{"compound": "rorisite (CaFCl)", "system": "under an applied pressure of 2 GPa", "experiment": "CaFCl (rorisite, P4/nmm) at ambient pressure: a = 3.89, c = 6.81 Å", "method": "GGA-PBEsol", "length of lattice vector a [angstrom]": 3.813, "cell length c [angstrom]": 6.657, "calculated density [g/cm³]": 3.243, "average nearest-neighbour interatomic distance [angstrom]": 2.512, "minimum first-shell distance around Ca [angstrom]": 2.317, "distance from calcium to the furthest atom in its first coordination sphere [angstrom]": 2.317}
{"compound": "tetragonal ZnCdS2", "space_group": "No. 115", "system": "under biaxial strain of +1.2% in the (001) plane", "method": "GGA-PBEsol", "length of lattice vector a [angstrom]": 3.975, "cell length c [angstrom]": 5.563, "calculated density [g/cm³]": 4.571, "average nearest-neighbour interatomic distance [angstrom]": 2.387, "minimum first-shell distance around Cd [angstrom]": 2.512, "distance from cadmium to the furthest atom in its first coordination sphere [angstrom]": 2.512}
{"compound": "merenskyite (PdTe2)", "experiment": "a = 4.036, c = 5.128 Å (CdI2 type), density 8.29 g/cm³ (CdI2 type, polycrystal)", "method": "GGA-PBEsol", "length of lattice vector a [angstrom]": 4.040, "cell length c [angstrom]": 5.075, "calculated density [g/cm³]": 8.371, "average nearest-neighbour interatomic distance [angstrom]": 2.697, "minimum first-shell distance around Te [angstrom]": 2.697, "distance from tellurium to the furthest atom in its first coordination sphere [angstrom]": 2.697}
{"compound": "tetragonal ZnCd2Te3", "space_group": "No. 119", "method": "GGA-PBEsol", "length of lattice vector a [angstrom]": 4.481, "cell length c [angstrom]": 19.15, "calculated density [g/cm³]": 5.815, "average nearest-neighbour interatomic distance [angstrom]": 2.727}
{"compound": "epsilon-ZrH2", "space_group": "I4/mmm", "experiment": "a = 3.522, c = 4.449 Å (body-centred tetragonal, powder, X-ray diffraction), density 5.6 g/cm³ (298 K)", "method": "GGA-PBEsol", "length of lattice vector a [angstrom]": 3.514, "cell length c [angstrom]": 4.337, "calculated density [g/cm³]": 5.781, "average nearest-neighbour interatomic distance [angstrom]": 2.065}
{"compound": "rutile-type SiO2", "system": "under uniaxial strain of -3.6% in the [110] direction", "experiment": "unstrained SiO2 (stishovite, P42/mnm): a = 4.179, c = 2.665 Å (298 K, X-ray diffraction), density 4.28 g/cm³ (298 K, crystallographic)", "method": "GGA-PBEsol", "length of lattice vector a [angstrom]": 4.114, "cell length c [angstrom]": 2.713, "calculated density [g/cm³]": 4.348, "average nearest-neighbour interatomic distance [angstrom]": 1.758, "minimum first-shell distance around Si [angstrom]": 1.741, "distance from silicon to the furthest atom in its first coordination sphere [angstrom]": 1.802}
{"compound": "tetragonal TiPbO3", "space_group": "No. 99", "system": "under biaxial strain of -2.4% in the (001) plane", "experiment": "unstrained TiPbO3 (tetragonal perovskite, P4mm): a = 3.895, c = 4.146 Å (298 K); unstrained TiPbO3 (tetragonal, P4mm): density 7.95 g/cm³ (single crystal, 293 K)", "method": "GGA-PBEsol", "length of lattice vector a [angstrom]": 3.768, "calculated density [g/cm³]": 7.694, "average nearest-neighbour interatomic distance [angstrom]": 1.973, "distance from titanium to the furthest atom in its first coordination sphere [angstrom]": 1.951, "ε⊥ (normal to the (001) plane) [%]": 8.043}
{"compound": "gamma-MoC", "experiment": "a = 2.9, c = 2.82 Å (γ, WC type, phase in sintered diamond-Mo composite, X-ray diffraction), density 8.65 g/cm³ (γ, hexagonal)", "method": "GGA-PBEsol", "length of lattice vector a [angstrom]": 2.890, "cell length c [angstrom]": 2.807, "calculated density [g/cm³]": 8.826, "average nearest-neighbour interatomic distance [angstrom]": 2.181}
{"compound": "anatase (TiO2)", "system": "under an applied pressure of 1.5 GPa", "experiment": "TiO2 (anatase, I41/amd) at ambient pressure: a = 3.78, c = 9.51 Å (single crystal), density 3.89 g/cm³", "method": "GGA-PBEsol", "length of lattice vector a [angstrom]": 3.769, "cell length c [angstrom]": 9.508, "calculated density [g/cm³]": 3.928, "average nearest-neighbour interatomic distance [angstrom]": 1.926, "minimum first-shell distance around O [angstrom]": 1.926, "distance from oxygen to the furthest atom in its first coordination sphere [angstrom]": 1.980}
{"compound": "rhombohedral VTaTiC2", "space_group": "No. 160", "method": "GGA-PBEsol", "length of lattice vector a [angstrom]": 3.031, "cell length c [angstrom]": 21.38, "calculated density [g/cm³]": 8.895, "average nearest-neighbour interatomic distance [angstrom]": 2.096}
{"compound": "BaS3", "space_group": "P-421m", "system": "-2% biaxial strain in the (110) plane", "experiment": "unstrained BaS3 (P-421m): a = 6.871, c = 4.168 Å (single crystal, X-ray diffraction), density 3.94 g/cm³", "method": "GGA-PBEsol", "length of lattice vector a [angstrom]": 6.769, "cell length c [angstrom]": 4.027, "calculated density [g/cm³]": 4.205, "average nearest-neighbour interatomic distance [angstrom]": 2.347, "minimum first-shell distance around Ba [angstrom]": 3.148, "distance from barium to the furthest atom in its first coordination sphere [angstrom]": 3.487}
{"compound": "trigonal Al2LaGe2", "space_group": "No. 164", "experiment": "a = 4.297, c = 7.013 Å (diffraction)", "method": "r2SCAN meta-GGA", "length of lattice vector a [angstrom]": 4.288, "cell length c [angstrom]": 7.060, "calculated density [g/cm³]": 4.994, "average nearest-neighbour interatomic distance [angstrom]": 2.674}
{"compound": "InAlPAs", "space_group": "P3m1", "system": "+1.5% biaxial strain in the (0001) plane", "method": "GGA-PBEsol", "length of lattice vector a [angstrom]": 4.137, "cell length c [angstrom]": 6.641, "calculated density [g/cm³]": 4.178, "average nearest-neighbour interatomic distance [angstrom]": 2.448, "minimum first-shell distance around Al [angstrom]": 2.371, "distance from aluminum to the furthest atom in its first coordination sphere [angstrom]": 2.507}
{"compound": "tetragonal Al4Sr", "space_group": "No. 139", "experiment": "a = 4.461, c = 11.209 Å, density 2.948 g/cm³ (X-ray density)", "method": "GGA-PBEsol", "length of lattice vector a [angstrom]": 4.410, "cell length c [angstrom]": 11.19, "calculated density [g/cm³]": 2.984, "average nearest-neighbour interatomic distance [angstrom]": 2.779}
{"compound": "hcp Mg", "space_group": "P63/mmc", "system": "+0.5% biaxial strain in the (0001) plane", "experiment": "unstrained Mg (HCP, P63/mmc): density 1.74 g/cm³ (298 K); unstrained Mg (hcp, P63/mmc): a = 3.202, c = 5.208 Å (powder, 300 K, energy-dispersive synchrotron XRD)", "method": "GGA-PBEsol", "length of lattice vector a [angstrom]": 3.198, "cell length c [angstrom]": 5.128, "calculated density [g/cm³]": 1.778, "average nearest-neighbour interatomic distance [angstrom]": 3.159, "minimum first-shell distance around Mg [angstrom]": 3.159, "distance from magnesium to the furthest atom in its first coordination sphere [angstrom]": 3.198}
{"compound": "rhombohedral ZnGeN2", "space_group": "No. 166", "system": "under biaxial strain of +2.4% in the (0001) plane", "method": "GGA-PBEsol", "length of lattice vector a [angstrom]": 3.025, "cell length c [angstrom]": 14.89, "calculated density [g/cm³]": 7.006, "average nearest-neighbour interatomic distance [angstrom]": 2.103, "minimum first-shell distance around Ge [angstrom]": 2.061, "distance from germanium to the furthest atom in its first coordination sphere [angstrom]": 2.061}
{"compound": "rutile-type IrO2", "system": "under an applied pressure of 3 GPa", "experiment": "IrO2 (rutile, P42/mnm) at ambient pressure: a = 4.49, c = 3.14 Å; IrO2 (tetragonal, P42/mnm) at ambient pressure: density 11.7 g/cm³ (298 K)", "method": "GGA-PBEsol", "length of lattice vector a [angstrom]": 4.453, "cell length c [angstrom]": 3.148, "calculated density [g/cm³]": 11.93, "average nearest-neighbour interatomic distance [angstrom]": 1.945, "minimum first-shell distance around Ir [angstrom]": 1.945, "distance from iridium to the furthest atom in its first coordination sphere [angstrom]": 1.982}
{"compound": "HfNi2Si2", "space_group": "I4/mmm", "method": "GGA-PBEsol", "length of lattice vector a [angstrom]": 3.711, "cell length c [angstrom]": 9.604, "calculated density [g/cm³]": 8.840, "average nearest-neighbour interatomic distance [angstrom]": 2.365}
{"compound": "rock-salt BaS", "system": "under biaxial strain of -0.75% in the (111) plane", "experiment": "unstrained BaS (Fm-3m): density 4.25 g/cm³ (given as specific gravity); unstrained BaS (NaCl type, Fm-3m): a = 6.388 Å (294 K)", "method": "r2SCAN meta-GGA", "length of lattice vector a [angstrom]": 6.405, "calculated density [g/cm³]": 4.283, "average nearest-neighbour interatomic distance [angstrom]": 3.202, "minimum first-shell distance around S [angstrom]": 3.202, "distance from sulfur to the furthest atom in its first coordination sphere [angstrom]": 3.202, "ε⊥ (normal to the (111) plane) [%]": 0.672}
{"compound": "tetragonal AlGa2As3", "space_group": "No. 119", "method": "GGA-PBEsol", "length of lattice vector a [angstrom]": 4.028, "cell length c [angstrom]": 17.02, "calculated density [g/cm³]": 4.705, "average nearest-neighbour interatomic distance [angstrom]": 2.461, "minimum first-shell distance around Al [angstrom]": 2.459, "distance from aluminum to the furthest atom in its first coordination sphere [angstrom]": 2.459}
{"compound": "B2 AlRh", "system": "under an applied pressure of 6 GPa", "experiment": "AlRh (B2, Pm-3m) at ambient pressure: a = 2.981 Å; AlRh (Pm-3m) at ambient pressure: density 8.1 g/cm³ (X-ray)", "method": "GGA-PBEsol", "length of lattice vector a [angstrom]": 2.946, "calculated density [g/cm³]": 8.440, "average nearest-neighbour interatomic distance [angstrom]": 2.551, "minimum first-shell distance around Al [angstrom]": 2.551, "distance from aluminum to the furthest atom in its first coordination sphere [angstrom]": 2.551, "relative volume change [%]": -2.615}
{"compound": "delafossite CuScO2", "space_group": "No. 166", "system": "under an applied pressure of 2.5 GPa", "experiment": "CuScO2 (3-layer polytype, R-3m) at ambient pressure: a = 3.22, c = 17.1 Å (powder)", "method": "GGA-PBEsol", "length of lattice vector a [angstrom]": 3.183, "cell length c [angstrom]": 16.95, "calculated density [g/cm³]": 4.707, "average nearest-neighbour interatomic distance [angstrom]": 1.882, "minimum first-shell distance around Cu [angstrom]": 1.810, "distance from copper to the furthest atom in its first coordination sphere [angstrom]": 1.810}
{"compound": "Ba-I", "system": "under uniaxial strain of -2.4% in the [111] direction", "experiment": "unstrained Ba (Im-3m): density 3.62 g/cm³ (298 K); unstrained Ba (bcc, Im-3m): a = 5.02 Å (298 K)", "method": "GGA-PBEsol", "length of lattice vector a [angstrom]": 4.847, "calculated density [g/cm³]": 4.006, "average nearest-neighbour interatomic distance [angstrom]": 4.126, "minimum first-shell distance around Ba [angstrom]": 4.126, "distance from barium to the furthest atom in its first coordination sphere [angstrom]": 4.221, "mean ε_trans [%]": 0.120}
{"compound": "trigonal ZnBeSeTe", "space_group": "No. 156", "system": "under biaxial strain of -0.75% in the (0001) plane", "method": "GGA-PBEsol", "length of lattice vector a [angstrom]": 3.936, "cell length c [angstrom]": 6.548, "calculated density [g/cm³]": 5.310, "average nearest-neighbour interatomic distance [angstrom]": 2.326, "minimum first-shell distance around Be [angstrom]": 2.222, "distance from beryllium to the furthest atom in its first coordination sphere [angstrom]": 2.423}
{"compound": "half-Heusler SnAuSc", "experiment": "a = 6.419 Å (diffraction)", "method": "GGA-PBEsol", "length of lattice vector a [angstrom]": 6.420, "calculated density [g/cm³]": 9.052, "average nearest-neighbour interatomic distance [angstrom]": 2.780, "minimum first-shell distance around Au [angstrom]": 2.780, "distance from gold to the furthest atom in its first coordination sphere [angstrom]": 2.780}
{"compound": "zinc-blende BP", "space_group": "F-43m", "system": "at 12 GPa", "experiment": "BP (F-43m) at ambient pressure: density 2.9 g/cm³; BP (zinc blende, F-43m) at ambient pressure: a = 4.537 Å", "method": "GGA-PBEsol", "length of lattice vector a [angstrom]": 4.427, "calculated density [g/cm³]": 3.199, "average nearest-neighbour interatomic distance [angstrom]": 1.917, "minimum first-shell distance around B [angstrom]": 1.917, "distance from boron to the furthest atom in its first coordination sphere [angstrom]": 1.917, "relative volume change [%]": -6.110}
{"compound": "diamond (C)", "system": "under an applied pressure of 5 GPa", "experiment": "C (diamond (bort), Fd-3m) at ambient pressure: density 3.5 g/cm³; C (diamond, Fd-3m): a = 3.567 Å (298 K, recovered after high-pressure laser heating, powder XRD)", "method": "GGA-PBEsol", "length of lattice vector a [angstrom]": 3.541, "calculated density [g/cm³]": 3.594, "average nearest-neighbour interatomic distance [angstrom]": 1.533, "minimum first-shell distance around C [angstrom]": 1.533, "distance from carbon to the furthest atom in its first coordination sphere [angstrom]": 1.533, "relative volume change [%]": -1.083}
{"compound": "body-centered cubic Nb", "system": "under an applied pressure of 8 GPa", "experiment": "Nb (Im-3m) at ambient pressure: density 8.6 g/cm³ (wire); Nb (bcc, Im-3m) at ambient pressure: a = 3.301 Å (298 K)", "method": "GGA-PBEsol", "length of lattice vector a [angstrom]": 3.227, "calculated density [g/cm³]": 9.179, "average nearest-neighbour interatomic distance [angstrom]": 2.795, "minimum first-shell distance around Nb [angstrom]": 2.795, "distance from niobium to the furthest atom in its first coordination sphere [angstrom]": 2.795, "relative volume change [%]": -3.910}
{"compound": "rhombohedral Al4C3", "space_group": "R-3m", "system": "+1% biaxial strain in the (0001) plane", "experiment": "unstrained Al4C3 (R-3m): a = 3.338, c = 24.989 Å (X-ray diffraction); unstrained Al4C3 (hexagonal, R-3m): density 2.95 g/cm³ (298 K)", "method": "GGA-PBEsol", "length of lattice vector a [angstrom]": 3.371, "cell length c [angstrom]": 24.91, "calculated density [g/cm³]": 2.926, "average nearest-neighbour interatomic distance [angstrom]": 1.972, "minimum first-shell distance around Al [angstrom]": 1.919, "distance from aluminum to the furthest atom in its first coordination sphere [angstrom]": 2.184}
{"compound": "trigonal HfSiC2", "space_group": "No. 156", "method": "GGA-PBEsol", "length of lattice vector a [angstrom]": 3.357, "cell length c [angstrom]": 5.312, "calculated density [g/cm³]": 7.387, "average nearest-neighbour interatomic distance [angstrom]": 1.945, "minimum first-shell distance around C [angstrom]": 1.852, "distance from carbon to the furthest atom in its first coordination sphere [angstrom]": 2.224}
{"compound": "alpha-GaF3", "experiment": "a = 5, c = 12.97 Å (VF3 type), density 4.5 g/cm³", "method": "GGA-PBEsol", "length of lattice vector a [angstrom]": 4.987, "calculated density [g/cm³]": 4.462}
{"compound": "3R-CaSi2", "space_group": "No. 166", "system": "under an applied pressure of 4 GPa", "experiment": "CaSi2 (3-layer polytype, R-3m) at ambient pressure: a = 3.825, c = 15.882 Å (powder X-ray diffraction); CaSi2 (C12, R-3m) at ambient pressure: density 2.5 g/cm³", "method": "GGA-PBEsol", "length of lattice vector a [angstrom]": 3.743, "cell length c [angstrom]": 15.36, "calculated density [g/cm³]": 2.572, "average nearest-neighbour interatomic distance [angstrom]": 2.579, "minimum first-shell distance around Ca [angstrom]": 2.994, "distance from calcium to the furthest atom in its first coordination sphere [angstrom]": 3.049}